DFT results

[r2SCAN meta-GGA] beta-Zr2N2S, point defect Sb_S, 1 in 8 (remark: doubtful): net spin moment of the cell = 0.444 μB, largest spin moment on one atom = 0.126 μB
[rev-vdW-DF2] rhombohedral chromium silicon telluride (R-3, No. 148), neutral point defect C_i, 30-atom cell, from the pure elements: defect formation energy = 2.5 eV
[PET-OMat-S (machine-learned potential)] HfC (I4/mmm), neutral C vacancy, under +1% of biaxial strain in the (001) plane, 32-atom cell, Hf-rich: defect formation energy = -0.8 eV
[r2SCAN meta-GGA] Mg2PCl (P-6m2), (11-20) surface, 11.2 Å film: electron affinity = 3.0 eV
[GGA-PBEsol] orthorhombic HZO(100) slab (Pmmn, No. 59), 7.1 Å film: electron affinity = 2.3 eV
[GGA-PBEsol] monoclinic Sn2Si3GeN8 (Pm, No. 6) (remark: doubtful): hole mass (harmonic mean over directions) = 5.428 m_e
[r2SCAN meta-GGA] trigonal Al2SeS (P-3m1, No. 164), atomically thin sheet, 1 layer: ionization energy = 6.3 eV
[GGA-PBE] tetragonal MnFe3Ni2 (P4/mmm, No. 123) (remark: doubtful): density of states within about 0.4 eV of the Fermi level = 0.932 states/eV per atom, spin polarisation near the Fermi level = -8.80 %, largest spin moment on one atom = 2.605 μB
[PBE+D3(BJ)] orthorhombic In2SiGeO7 (Imma, No. 74): mean electron mass = 0.22 m_e
[DFT-LDA] Fe3Ga, (111) film, about 8 Å thick, with Pt for the outermost Fe: net moment = 1.0 μB/atom
[PBE+D3(BJ)] orthorhombic LiCuHf2Se5 (Cmcm, No. 63), atomically thin sheet, 1 layer: ionization energy = 4.6 eV
[DFT-LDA] rhombohedral magnesium germanium nitride (R-3m, No. 166), point defect S_N, 1 in 14 (remark: doubtful: it includes the strain energy of another functional's geometry): substitution energy = 3.1 eV
[r2SCAN meta-GGA] CuCrSe2 (R3m), Co substituting for Cu, 14.3% Co: density of states within about 0.4 eV of the Fermi level = 0.195 states/eV per atom, spin polarisation near the Fermi level = 48.58 %, net spin moment of the cell = 23.08 μB, largest spin moment on one atom = 3.214 μB
[PET-MAD-S 1.6 (machine-learned potential)] monoclinic W6C5 (C2/m, No. 12): bulk modulus = 362 GPa
[GGA-PBEsol] anatase-type ZrO2 (I41/amd): lattice constant a = 4.000 Å, lattice constant c = 10.65 Å, density = 4.804 g/cm³, mean distance to the nearest neighbour = 2.066 Å, shortest distance between two atoms = 2.066 Å; vs experimental value: ZrO2 (baddeleyite, P21/c): density = 5.826 g/cm³
[GGA-PBEsol] monoclinic Ge2NPO (Cc, No. 9) (remark: without LO-TO splitting): top optical phonon = 752 cm-1
[GGA-PBE] In4GaAlN6 (P3m1): calculated widest gap near the Fermi level = 0.314 eV, calculated gap between filled and empty levels = 0.314 eV
[DFT-LDA] trigonal Ge2P2Te (P-3m1, No. 164): volume = 22 Å³/atom
[LAK] cubic potassium sulfide(111) slab (Fm-3m, No. 225), 8.6 Å film: ionization energy = 3.4 eV
[HSE03] trigonal Ge7Si5 (P3m1, No. 156), point defect Bi_Si (site 4 of 5), 1 in 15 (remark: doubtful: the step to a band edge, which was taken from another method's bands, may not hold here): calculated gap between filled and empty levels = 0.000 eV
[DFT-LDA] rock-salt titanium carbide(001) slab, 10.8 Å film (remark: doubtful: it includes the strain energy of another functional's geometry): surface energy = 2.2 J/m2; vs experimental value: TiC (Fm-3m): mean surface energy = 1.19 J/m² (face)
[r2SCAN meta-GGA] tetragonal CsAgO (I4/mmm, No. 139), neutral point defect H_i, 36-atom cell: calculated widest gap near the Fermi level = 1.739 eV, calculated gap between filled and empty levels = 0.000 eV
[GGA-PBE] trigonal In2GaPAs2 (P3m1, No. 156), neutral point defect Ga_In (next to 4 As), 24-atom cell: calculated gap between filled and empty levels = 0.000 eV
[GGA-PBE] monoclinic HfZrSe4 (C2/m, No. 12), atomically thin sheet, 2 layers: ionization energy = 5.5 eV
[AM05] tetragonal Zn2Cd3S4Te (I-4m2, No. 119) (remark: doubtful: the pseudopotential, basis or grid may have caused an error): calculated band gap = 0.2 eV
[HSE06 hybrid DFT] trigonal Ga3Al5N8 (P3m1, No. 156): calculated widest gap near the Fermi level = 4.444 eV, calculated gap between filled and empty levels = 4.444 eV
[DFT-LDA] 1T-hafnium disulfide (P-3m1, No. 164), atomically thin sheet, 4 layers: calculated band gap = 0.8 eV; vs experimental value: HfS2 (P-3m1): band gap = 1.96 eV (n-type)
[GGA-PBEsol] PtCu3 (C2/m), (010) surface, 6.8 Å film: mean distance to the nearest neighbour = 2.488 Å, distance between the film's outermost nuclei = 5.248 Å, shortest distance between two atoms = 2.460 Å
[r2SCAN+D3(BJ)] monoclinic WMoSe4 (C2/m, No. 12), atomically thin sheet, 2 layers: mean distance to the nearest neighbour = 2.527 Å, height between the outermost atoms = 9.869 Å, mean spacing of the layers = 6.542 Å
[HSE06@PBE] trigonal ZrSSe (P3m1, No. 156), atomically thin sheet, 1 layer: ionization energy = 6.2 eV
[DFT-LDA] orthorhombic MgZn3O4 (Amm2, No. 38): calculated widest gap near the Fermi level = 1.316 eV, calculated gap between filled and empty levels = 1.316 eV; vs experimental value: Mg0.25Zn0.75O (alloy, wurtzite, P63mc): band gap = 3.8 eV (film, 300 K, optical absorption)
[PBE+D3(BJ)] monoclinic WMo2S3Se3 (Cm, No. 8), atomically thin sheet, 2 layers (remark: doubtful): ionization energy = 4.9 eV